compound, space group, system, experiment, theory, remark, result
InAlO3(021), "Pna2_1, no. 33", -, -, r2SCAN, may be polar, surface energy 1.5 J/m2
Sr2MoO4, "Immm, no. 71", -, -, r²SCAN+U, -, volume 14 Å³/atom
La2Si2As2P3H, "P2_1, no. 4", -, -, PBEsol, -, calculated band gap 0.1 eV
WRuP, "Pnma, no. 62", -, -, r2SCAN, -, net moment 0.0 μB/atom
Li2Ba6AgRe3N12, "P2_1/m, no. 11", -, -, "r²SCAN with the gap of HSE06, with independent particles", -, film's extinction coefficient k at 193 nm 1.17; film's refractive index n at 193 nm 2.25
ReRuOsB6, P-3m1, (01-13) surface, -, r2SCAN, -, surface energy 3.1 J/m2
Ba2Te7O16, "C2, no. 5", -, -, PBE0, -, calculated band gap 4.7 eV
TiTaRe2, "Fm-3m, no. 225", -, -, r2SCAN, -, energy of formation -0.5 eV/atom
Fe8Sn(21-31), "R-3, no. 148", -, -, r2SCAN, -, surface energy 2.1 J/m2
InAlF4, Pmc21, -, -, r2SCAN, -, net moment 0.0 μB/atom
NiBe2Al4, Cmcm, -, -, r2SCAN, -, shear modulus 71 GPa; Young's modulus 178 GPa
PbTi3O7, "R-3m, no. 166", -, "PbTi3O7 (monoclinic, P21/m): density 5790 kg/m³, or 5.79 g/cm³", HSE06, -, calculated least direct gap 3.50 eV; calculated band gap with spin-orbit coupling 3.21 eV; density 6.19 g/cm³; energy above competing phases 90 meV/atom
DyWN3, Pna21, -, -, r2SCAN, -, volume 12 Å³/atom
ordered W1.5Mo1.5S10, "Pm, no. 6", -, -, r²SCAN+rVV10, without LO-TO splitting, top optical phonon 473 cm-1
K5Sr2O2, "P4/mmm, no. 123", -, -, r2SCAN, -, density 1.47 g/cm³; energy above competing phases 71 meV/atom; cohesive energy 2.75 eV/atom; states at Fermi level 0.43 per eV per atom
BeAl2SiN4, "Pc, no. 7", -, -, r2SCAN, -, electronic permittivity by r2SCAN 4.23
WO3, R3c, -, "WO3 (yellow, P21/c): formation enthalpy -840 kJ/mol (298 K)", r2SCAN, -, energy of formation -2.3 eV/atom
Sc3ZrN3, "Cm, no. 8", -, -, PBEsol, -, energy of formation -1.8 eV/atom
layered lithium cobalt oxide, "R-3m, no. 166", temperature: 300, "thermal conductivity 4 W/(m K) (polycrystal, 280 K, steady-state)", r²SCAN+U, -, lattice thermal conductivity along c at 300 K by the Boltzmann equation in r2SCAN+U 8.27 W/(m K)
ZnGa3ON3, R3m, -, -, HSE06, -, calculated least direct gap 2.47 eV; calculated band gap with spin-orbit coupling 2.46 eV
ordered GeSe0.5S0.5, "R3m, no. 160", -, -, r²SCAN+rVV10, -, energy of formation -0.2 eV/atom
ordered Mg0.5Hg0.25Cd0.25Se, "I-42m, no. 121", -, -, "AMSET without the carriers' screening of phonons (r²SCAN's bands fitted to HSE06's, with spin-orbit coupling)", -, share of polar phonons in the pure crystal's scattering of electrons at 600 K 97 %; ratio of the best axis's peak power factor with electrons at 600 K by AMSET to the worst axis's at that doping 1.2; peak power factor with electrons at 600 K by AMSET along the best axis 3.0 μW/(cm K²); conductivity with 10¹⁹ electrons per cm³ at 600 K by AMSET 95 S/cm; mobility with 10¹⁹ electrons per cm³ at 600 K by AMSET 59 cm²/(V s)
ordered Mg0.625Hg0.375, "P6_3/mcm, no. 193", -, volume 21.90 Å³/atom (diffraction), r2SCAN, -, volume 22 Å³/atom
Sc(OCN)(OH)2, Ima2, -, -, HSE06, -, net moment 0.0 μB/atom
NaBiW2O8 (sodium bismuth tungstate), "P-1, no. 2", -, -, r2SCAN, -, change of the mean refractive index with pressure 17.41 10⁻³ per GPa; largest stress-optic coefficient 15.58 per TPa; largest acousto-optic figure of merit for longitudinal sound 24.57 10⁻¹⁵ s³/kg; largest Brillouin figure n⁷p²/ρv 447.6 10⁻⁹ m² s/kg
ordered K0.5Li5.5BP3O8(010), "Imm2, no. 44", -, -, r²SCAN+rVV10, -, surface energy 0.1 J/m2
LiRu7Rh4, "P-6m2, no. 187", -, -, PBEsol, -, bulk modulus 246 GPa
HfZnGa2, I4/mmm, -, -, r2SCAN, -, phonon-limited resistivity at 300 K along the best direction in r2SCAN 19.38 μΩ cm; ratio of the highest to the lowest resistivity by direction in r2SCAN 1.37; phonon-limited resistivity at 77 K by Ziman's formula in r2SCAN 3.82 μΩ cm; rise of the phonon-limited resistivity with temperature at 300 K in r2SCAN 0.353 % per K; Drude lifetime of the electrons at 300 K in r2SCAN 12.4 fs; plasma energy in r2SCAN 4.30 eV
rutile GeO2, P42/mnm, temperature: 300, "GeO2 (P42/mnm): thermal conductivity 52.9 W/(m K) (film, 1100 nm, along c, 300 K, time-domain thermoreflectance)", Boltzmann equation in r²SCAN, -, "mean lattice thermal conductivity at 300 K by the Boltzmann equation in r2SCAN 46.75 W/(m K); lattice thermal conductivity in its worst direction at 300 K by the Boltzmann equation in r2SCAN 39.01 W/(m K); ratio of the best direction's lattice thermal conductivity to the worst's at 300 K by the Boltzmann equation in r2SCAN 1.60; mean width of the phonons, as a share of their frequency, at 300 K by the Boltzmann equation in r2SCAN 0.90 %; share of the lattice thermal conductivity that is tunnelling between modes at 300 K by the Boltzmann equation in r2SCAN 1.00 %"
ThB12 (thorium dodecaboride), "Fm-3m, no. 225", (111) slab, -, r2SCAN, -, surface energy 2.8 J/m2
Zn2GaSbSe2(132), "Imm2, no. 44", -, -, r2SCAN, -, surface energy 0.4 J/m2
Sb2S5 (antimony pentasulfide), "P2_1/c, no. 14", -, -, HSE06, -, calculated least direct gap 1.91 eV